Na$_2$YPaTe$_4$ (space group P2/m, monoclinic) by r2SCAN+rVV10 → largest spin magnetic moment in an atom-centered sphere 1.43 μB
Li$_2$Ag(CO$_3$)$_2$ (space group P$\bar{1}$, triclinic) by r²SCAN → largest spin magnetic moment in an atom-centered sphere 0.47 μB
TaV$_4$Al$_3$ (space group Pmmm, orthorhombic) by r²SCAN → largest spin magnetic moment in an atom-centered sphere 1.44 μB
WFe$_3$Pt$_{12}$ (space group P4/mmm, tetragonal) by r²SCAN → largest spin magnetic moment in an atom-centered sphere 3.60 μB
Gd3Cu4Ge4 (space group Immm) by r²SCAN → largest spin magnetic moment in an atom-centered sphere 7.09 μB
NaLiTcBr$_6$ (space group P$\bar{3}$1c, trigonal) by r2SCAN+rVV10 → largest spin magnetic moment in an atom-centered sphere 2.18 μB
FeRh$_2$Ir$_8$ (space group C2/m, monoclinic) by r²SCAN → largest spin magnetic moment in an atom-centered sphere 3.19 μB
Fr$_2$MoI$_6$ (space group Fm$\bar{3}$m, cubic) by r2SCAN+U+rVV10 → largest spin magnetic moment in an atom-centered sphere 2.51 μB
Cr$_3$NiRh$_4$ (space group I4/mmm, tetragonal) by r²SCAN → largest spin magnetic moment in an atom-centered sphere 2.77 μB
Mn$_3$AsN (space group I4/mcm, tetragonal) by r²SCAN → largest spin magnetic moment in an atom-centered sphere 3.63 μB, energy by which the best altermagnetic configuration is favored over the best non-altermagnetic one -29 meV per magnetic atom
NH$_4$MnPO$_4$·H$_2$O (space group Pnma, orthorhombic) by r2SCAN+U+rVV10 → largest spin magnetic moment in an atom-centered sphere 4.22 μB, energy by which the best altermagnetic configuration is favored over the best non-altermagnetic one 0.0 meV per magnetic atom
MgCo$_3$O$_6$ (space group C2, monoclinic) by r2SCAN+U → largest spin magnetic moment in an atom-centered sphere 1.04 μB
CuFeCrS$_4$ (space group P4$_1$22, tetragonal) by r²SCAN → largest spin magnetic moment in an atom-centered sphere 2.64 μB, average spin splitting within 1 eV below the valence band maximum 0.028 eV, average spin splitting in the lowest 1 eV of unoccupied states 0.016 eV, maximal spin polarization P of the charge current 6 %, energy by which the best altermagnetic configuration is favored over the best non-altermagnetic one 0.5 meV per magnetic atom
FeTe$_2$O$_5$ (space group Pna2$_1$, orthorhombic) by r2SCAN+U → largest spin magnetic moment in an atom-centered sphere 3.48 μB, average spin splitting within 1 eV below the valence band maximum 0.007 eV, average spin splitting in the lowest 1 eV of unoccupied states 0.024 eV, energy by which the best altermagnetic configuration is favored over the best non-altermagnetic one 0.8 meV per magnetic atom
olivine iron phosphate (space group Pnma, orthorhombic) by r2SCAN+U → largest spin magnetic moment in an atom-centered sphere 3.97 μB, energy by which the best altermagnetic configuration is favored over the best non-altermagnetic one -2.6 meV per magnetic atom [measured: ordered moment = 4.15 μB (for Fe, at 2 K, by neutron diffraction, on a powder)]
CaN (space group C2/m, monoclinic) by r²SCAN → largest spin magnetic moment in an atom-centered sphere 0.25 μB